First-principles data

PBEsol run on trigonal SScSi in P3m1, No. 156 finished: theoretical density = 3.22 g/cm^3, decomposition energy (negative if stable) = 71 meV per atom, DOS at EF = 0.33 per eV per atom
r2SCAN run on orthorhombic MgSe3Th (021) surface in Cmcm, No. 63 finished: surface energy γ = 0.63 J/m^2
Boltzmann equation in r²SCAN run on monoclinic As2HLa2P3Si2 in P21, No. 4, temperature: 300 finished: mean κ_lat at room temperature obtained by solving the phonon Boltzmann equation with r2SCAN force constants = 5.12 W/(m·K), κ_lat along the lowest-conductivity axis (T = 300 K, r²SCAN) = 2.33 W/(m·K), κL,max/κL,min (r2SCAN, 300 K) = 3.3, mean phonon Γ/ω (r2SCAN, 300 K) = 0.9 %, r2SCAN BTE coherent share of κ_lat at room temperature = 3.69 %
HSE06 run on orthorhombic AsBO3 in Pna21, No. 33 finished: calculated band gap = 6.16 eV
DD-r²SCANH with spin-orbit coupling run on orthorhombic Ag2O3Si in Cmc21, No. 36 finished: DD-r²SCANH direct–fundamental gap difference Eg,dir − Eg = 0.31 eV
r2SCAN run on orthorhombic perovskite CaO3Ru (010) surface finished: surface energy γ = 1.41 J/m^2
r2SCAN run on cubic GeLiZn2 in Fm-3m, No. 225 finished: calculated band gap = 0.00 eV
r²SCAN+rVV10 run on PbGe4Te5 in R3m finished: atomic volume = 28.5 Å3/atom
r2SCAN run on cubic AlCo4Ge3Ta4 in P-43m, No. 215 finished: K0 = 197 GPa
r2SCAN run on tetragonal PdPtZn2 in P4/mmm, No. 123 finished: calculated band gap = 0.00 eV
r2SCAN run on rhombohedral Al4NiSi2Y in R-3m, No. 166 finished: atomic volume = 18.1 Å3/atom
HSE06+D3 run on rhombohedral Al4Bi2InSb3 in R3m, No. 160 finished: atomic volume = 30.1 Å3/atom
r²SCANh run on rhombohedral Al2BiLaO6 in R3, No. 146 (remark: without LO-TO splitting) finished: ω_max(Γ) = 766 cm-1
r2SCAN run on tetragonal C13PSi12 (320) surface in I-4, No. 82 finished: surface energy γ = 2.92 J/m^2
HSE06 run on sulvanite (Cu3S4V) finished: calculated band gap = 2.03 eV [lab value: band gap 1.55 eV (powder, optical spectroscopy)]
r²SCAN+U+rVV10 run on PtVF8 in Pmna finished: theoretical density = 5.55 g/cm^3, decomposition energy (negative if stable) = 43 meV per atom
r²SCAN+rVV10 run on trigonal Cd5SSe4 (11-21) surface in P3m1, No. 156 finished: surface energy γ = 0.51 J/m^2
r2SCAN run on W7GeSi4 in P4/nmm finished: formation energy from the elements = -0.11 eV/atom
the Bethe-Salpeter equation (on r²SCAN's bands) run on RbZnBrCl2 in Pnma, gap: G0W0 finished: lowest singlet exciton binding energy from the Bethe–Salpeter equation = 0.894 eV, first bright exciton energy above S1 = 3 meV, energy difference ΔE between the first non-dark singlet state and the lowest singlet state = 3 meV, total oscillator strength per unit volume of the lowest-energy bright exciton = 0.35 per nm³, first bright exciton's oscillator strength in its most strongly absorbed polarisation = 1.0 per nm³, energy of the lowest singlet exciton relative to the lowest triplet = 118.9 meV
r²SCAN+U with the gap of HSE06, with independent particles run on monoclinic MoNb3O8 in Cm, No. 8 finished: thin-film extinction coefficient (k) at λ = 248 nm = 0.18, index of refraction of the film at 248 nm = 2.30
r2SCAN run on rhombohedral Al3Cu5Ga2O10 in R-3m, No. 166 finished: formation energy from the elements = -1.97 eV/atom
r²SCAN+rVV10 run on cubic AuRb in Fm-3m, No. 225 finished: atomic volume = 40.1 Å3/atom [lab value: AuRb (Pm-3m): volume 34.64 Å³/atom (diffraction)]
r2SCAN run on rhombohedral Cu3Ga2Zn in R3m, No. 160 finished: net magnetic moment μ = 0.00 μB per atom
Ziman's formula (on r²SCAN's electron-phonon coupling, with PBEsol's spin-orbit correction) run on BaTa4O6 in P4/mmm, spin-orbit: if heavy finished: temperature coefficient of the phonon-limited resistivity at room temperature (r2SCAN, with any spin-orbit correction) = 0.415 % per K
r²SCAN+rVV10 run on orthorhombic BaCsP in Pnma, No. 62 finished: shear elastic modulus = 11 GPa, elastic modulus = 28 GPa
r2SCAN run on tetragonal AgIn4Zn in I422, No. 97 finished: net magnetic moment μ = 0.00 μB per atom
Boltzmann equation in the hybrid HSE06 run on tetragonal AlGaP2 in P-4m2, No. 115, temperature: 300 finished: orientation-averaged phonon thermal conductivity at room temperature calculated with the HSE06 hybrid functional = 54.0 W/(m·K), lowest principal lattice thermal conductivity (LTC) at room temperature from an HSE06 phonon BTE calculation = 45.14 W/(m·K), highest-to-lowest directional ratio of lattice thermal conductivity κl at room temperature obtained by solving the BTE with HSE06 = 1.29, mode-averaged relative phonon linewidth ⟨Γ/ω⟩ (HSE06 + BTE, 300 K) = 0.50 %, ratio of coherences' conductivity κC to total lattice thermal conductivity at room temperature (Boltzmann equation, HSE06) = 0.00 %
rev-vdW-DF2 run on hexagonal BiCa in P63/mmc, No. 194 finished: formation energy from the elements = -0.82 eV/atom
r²SCAN+rVV10 run on rhombohedral Ba12CoHf10O36Ta in R3m, No. 160 finished: net magnetic moment μ = 0.00 μB per atom
r2SCAN run on trigonal C6Ca3Mg2P4Y in P3m1, No. 156 finished: formation energy from the elements = -0.81 eV/atom
r2SCAN run on tetragonal Ru4Si3Zn in P4/mmm, No. 123 finished: theoretical density = 9.20 g/cm^3, decomposition energy (negative if stable) = 7 meV per atom, atomization energy per atom = 5.63 eV/atom, DOS at EF = 0.44 per eV per atom
HSE06 run on K5Cu2Cd4W4Te8Cl15 in R3 finished: calculated minimum vertical gap between the valence and conduction bands = 1.23 eV